First-principles data

* ordered Sn₀.₆Ge₀.₄S₂ (space group P3̄m1), using the Sn₃Ge₂Se₁₀ cell parameters: rVV10 (remark: without LO-TO splitting) highest zone-center phonon 298 cm-1
* Rb₂TeO₄ (space group I4̄2m): LDA (remark: without LO-TO splitting) highest zone-center phonon 787 cm-1
* AlIn₄N₂Sb₃ (space group R3m): GGA-PBEsol (remark: without LO-TO splitting) highest zone-center phonon 666 cm-1
* K₂Rb₂OBr₂ (space group I4/mmm): BLYP+D3 (remark: without LO-TO splitting) highest zone-center phonon 237 cm-1
* wolframite-type MoNiO₄, uniaxially strained by -1.2% along [100]: GGA-PBEsol (remark: not the ground state; without LO-TO splitting) highest zone-center phonon 789 cm-1 [experiment: unstrained MoNiO4 (P2/c): highest zone-centre phonon = 852 cm⁻¹ (polycrystal, 295 K, Raman spectroscopy)]
* MgPt5P (space group P4/mmm): HSEsol (remark: without LO-TO splitting) highest zone-center phonon 355 cm-1
* RhSrGe₃ (space group I4mm): HSE06 (remark: without LO-TO splitting) highest zone-center phonon 240 cm-1
* Ag3SeF (space group R3), on the lattice of Ag3SF: GGA-PBEsol (remark: without LO-TO splitting) highest zone-center phonon 298 cm-1
* LaRu2Si2N (space group I4/mmm): HISS (remark: without LO-TO splitting) highest zone-center phonon 1004 cm-1
* YKTe₂ (space group P3̄m1): SG4 (remark: without LO-TO splitting) highest zone-center phonon 191 cm-1
* ZnRh2 (space group Fd-3m): HSEsol (remark: without LO-TO splitting) highest zone-center phonon 375 cm-1
* InGa4P2Sb3 (space group R3m), at 2 GPa: PET-MAD-S 1.6 (machine-learned potential) (remark: without LO-TO splitting) highest zone-center phonon 369 cm-1